Calculated properties

compound & symmetry & case & functional & remark & result & observed \\
\hline
AgCo$_{2}$Zr$_{2}$ & C2/m & - & r2SCAN & - & theoretical band gap 0.00 eV & - \\
Cu$_{2}$BaGeS$_{3}$Se & P1 & - & PBEsol & - & theoretical band gap 0.80 eV & - \\
Zn$_{5}$GaAg & P4/mmm & - & LDA & doubtful: it includes the strain energy of another functional's geometry & formation energy 0.09 eV per atom & - \\
IrTi$_{2}$N & R$\bar{3}$m & - & PET-OMat-S (machine-learned potential) & - & elastic constant C44 92.07 GPa; Poisson's ratio (Hill average) 0.278; longitudinal speed of sound in a polycrystal 6.245 km/s; transverse speed of sound in a polycrystal 3.462 km/s; elastic Debye temperature 494.9 K & - \\
Al$_{2}$InSc$_{3}$N$_{6}$ & P$\bar{3}$m1 & - & vdW-DF2 & - & mean electron effective mass 0.55 electron masses & - \\
InCu$_{2}$Mg$_{3}$ & P4/mmm & under biaxial strain of -1.5% in the (001) plane & MS0 & - & volume 17.2 Å³ per atom & - \\
Al$_{5}$InAsSb$_{5}$ & P3m1 & under biaxial strain of +3% in the (11$\bar{2}$0) plane & PBEsol & - & energy relative to the unstrained cell 17.22 meV/atom; mean in-plane stress, positive in tension 3.085 GPa & - \\
LaAgPt2Tl2 & Cccm & - & HSE06 & - & bulk modulus 101 GPa & - \\
AlGa$_{2}$Sb$_{3}$ & Pmm2 & - & PET-OMAD-S (machine-learned potential) & - & mean lattice thermal conductivity at 300 K 26.01 W/(m K); mean lattice thermal conductivity at 300 K with a single isotope of each element 26.52 W/(m K) & - \\
HfSc$_{2}$N$_{3}$ & Immm & - & rev-vdW-DF2 & - & density of states within about 0.2 eV of the Fermi level 0.177 states/eV per atom & - \\
tetragonal scheelite VBiO$_{4}$ & - & - & CAM-B3LYP & without LO-TO splitting & highest zone-center phonon frequency 877 cm⁻¹ & VBiO4 (C2/c): highest zone-centre phonon 831 cm⁻¹ (295 K, Raman scattering) \\
Ga$_{2}$Sr$_{3}$O$_{6}$ & I4/mmm & - & HSE06 & - & formation energy -2.47 eV per atom & - \\
CdK$_{4}$P$_{2}$ & R$\bar{3}$m & - & r2SCAN & doubtful: it includes the strain energy of another functional's geometry & formation energy -0.48 eV per atom & - \\
ZnHg$_{2}$PbS$_{4}$ & R3m & - & r2SCAN+rVV10 & - & theoretical smallest direct gap 0.795 eV & - \\
Al$_{5}$Co$_{2}$Ru$_{3}$ & P2/m & - & MACE-MPA-0 (machine-learned potential) & - & bulk modulus 186 GPa & - \\
VZr$_{2}$C$_{3}$ & P$\bar{3}$m1 & in the Ta$_{2}$VC$_{3}$ lattice & PBEsol & - & resistivity times mean free path, ρλ (along c) 8.847 10⁻¹⁶ Ω m² & - \\
Au$_{2}$ThRb$_{2}$Te$_{4}$ & C2/m & - & HSEsol & - & theoretical smallest direct gap 1.379 eV & - \\
CdPb$_{6}$Te$_{7}$ & I4/mmm & - & r2SCAN & - & formation energy -0.49 eV per atom & - \\
TlCaI$_{3}$ & P2$_{1}$/m & - & r2SCAN+rVV10+SOC & - & formation energy -1.57 eV per atom & - \\
Cu$_{2}$NiAg & Pmm2 & - & LDA & - & volume 12.0 Å³ per atom & - \\
AlNiMoTi & F$\bar{4}$3m & - & SCAN & - & density of states within about 0.2 eV of the Fermi level 1.162 states/eV per atom; mean Fermi velocity 2.372 10⁵ m/s & - \\
Pt$_{2}$TiSe$_{4}$Te$_{2}$ & P$\bar{3}$m1 & +1% axial strain in the [11$\bar{2}$0] direction & LDA & - & density of states within about 0.2 eV of the Fermi level 0.501 states/eV per atom; largest spin moment on one atom 0.031 μB & - \\
ordered Sn$_{0.25}$Ge$_{0.375}$Si$_{0.375}$ & Cmm2 & - & r2SCAN & - & bulk modulus 70 GPa & - \\
Ti$_{5}$W & R32 & in the WAl$_{5}$ lattice & LDA & - & theoretical band gap 0.00 eV & - \\
NbSiAs & P4/nmm & -3% biaxial strain in the (110) plane & HSE06 & - & density of states within about 0.2 eV of the Fermi level 0.163 states/eV per atom; energy relative to the unstrained cell 42.40 meV/atom; mean in-plane stress, positive in tension -15.17 GPa & - \\
Li$_{2}$KAs & R$\bar{3}$m & - & HSE06 & - & theoretical band gap 1.08 eV & - \\
ordered W$_{0.5}$Mo$_{0.5}$O$_{2}$ & Imm2 & - & r2SCAN & - & density of states within about 0.2 eV of the Fermi level 0.442 states/eV per atom & - \\
Hg$_{5}$CdSe$_{2}$Te$_{4}$ & C2 & - & PBEsol & - & volume 32.5 Å³ per atom & - \\
SnInSb & P6$_{3}$mc & +1.2% axial strain in the [0001] direction & PBEsol & without LO-TO splitting & highest zone-center phonon frequency 134 cm⁻¹ & - \\
Li$_{2}$GeN$_{2}$ & I4/mmm & - & LDA & without LO-TO splitting & highest zone-center phonon frequency 974 cm⁻¹ & - \\
Ta$_{3}$LiO$_{8}$ & C2/c & - & r2SCAN+D3(BJ) & doubtful: it includes the strain energy of another functional's geometry & formation energy -3.06 eV per atom & - \\
ReB2-type RuB2 & P63/mmc & +1% uniaxial strain along [0001] & LDA & - & density of states within about 0.2 eV of the Fermi level 0.353 states/eV per atom; energy relative to the unstrained cell 2.087 meV/atom; uniaxial stress, positive in tension 7.795 GPa & - \\